DFT results

As1 I5 Sn4 (space group C2/m) / GGA-PBEsol (remark: without LO-TO splitting) / highest zone-center phonon frequency: 146 cm-1
Hf2 S1 Se5 Sn1 (space group P3m1), +0.8% uniaxial strain along [11-20] / rVV10 / lowest optical phonon at the zone centre (negative if imaginary): 17.13 cm⁻¹
Al1 Ga2 N1 P2 (space group I4̄m2), -1.5% uniaxial strain along [001] / GGA-PBEsol / energy relative to the unstrained cell: 1.218 meV/atom / uniaxial stress, positive in tension: -1.478 GPa
Cd1 Mg3 O4 (space group R3̄m) / GGA-PBEsol (remark: without LO-TO splitting) / highest zone-center phonon frequency: 614 cm-1
Co1 Ge1 Ni1 Si3 (space group R3m), +1.6% uniaxial strain along [0001] / GGA-PBEsol / lowest optical phonon at the zone centre (negative if imaginary): 104.9 cm⁻¹
ZrAg2In (space group P2/m) / r²SCAN (remark: doubtful) / lowest optical phonon at the zone centre (negative if imaginary): 42.58 cm⁻¹
Be5 S4 Te1 (space group I4̄m2) / GGA-PBEsol / static dielectric constant: 8
Na1 S2 Sc1 (space group R3m) / r²SCAN / volume: 20 Å³/atom
SrZnOS (strontium zinc oxysulfide) (space group P6₃mc) / HSE / calculated band gap: 3.8 eV
ScTaGa (space group P4/nmm) / GGA-PBEsol / lowest optical phonon at the zone centre (negative if imaginary): 110.9 cm⁻¹
Cl1 La1 Se1 (space group Pmmn) / r²SCAN+rVV10+SOC / calculated band gap: 2.6 eV
Al4 Mg1 Sr1 (space group P6/mmm), +1% uniaxial strain along [11-20] / HSE / density of states within about 0.2 eV of the Fermi level: 0.395 states/eV per atom
Cs2 Li4 P1 Sb1 (space group Pmm2) / GGA-PBEsol (remark: doubtful) / static dielectric constant: 13
Cl4 I2 Rb2 Te1 (space group I4/m) / DFT-LDA / mean electronic relative permittivity: 3.821 / long-wavelength refractive index (mean over directions): 1.955 / birefringence (extraordinary less ordinary index): 0.280
Li1 Mg1 O4 V1 (space group Cmcm), at 5 GPa / GGA-PBEsol / lowest optical phonon at the zone centre (negative if imaginary): 107.0 cm⁻¹ / mean electronic relative permittivity: 3.698 / long-wavelength refractive index (mean over directions): 1.923
CrB-type VB (space group Cmcm) / PET-OMat-S (machine-learned potential) / volume: 9 Å³/atom; vs experimental value: volume = 9.43 Å³/atom (diffraction)
Hf1 N2 Ru1 (space group Pmma) / GGA-PBEsol (remark: doubtful: two programs disagree under PBEsol) / formation energy: -0.7 eV/atom
Ti2NbWN2 (space group P4mm) / r²SCAN+SOC / density of states within about 0.2 eV of the Fermi level: 0.852 states/eV per atom
TiWS2Te2 (space group P-6m2), +1% uniaxial strain along [11-20] / rVV10 / calculated band gap: 0.0 eV
Mg4 S5 Se3 Zn4 (space group P1) / HSE / longitudinal speed of sound in a polycrystal: 5.196 km/s / transverse speed of sound in a polycrystal: 2.627 km/s / elastic Debye temperature: 310.3 K
H1 P1 Sr1 (space group R3m) / GGA-PBEsol / volume: 20 Å³/atom
Co9 Ir2 Ni1 (space group P6̄2m) / r²SCAN / density: 11.77 g/cm³ / mean distance to the nearest neighbour: 2.472 Å / lattice constant a: 4.404 Å / lattice constant c: 8.177 Å / mean distance from Ni to its 12 nearest neighbours: 2.556 Å / mean distance from Ir to its 12 nearest neighbours: 2.564 Å
Nb2 Rh3 Ta1 (space group P4/mmm) / SevenNet-l3i5 (machine-learned potential) / lowest optical phonon at the zone centre (negative if imaginary): 51.07 cm⁻¹
Al4 Ga1 P5 (space group I4̄) / PET-MAD-S 1.6 (machine-learned potential) / volume: 20 Å³/atom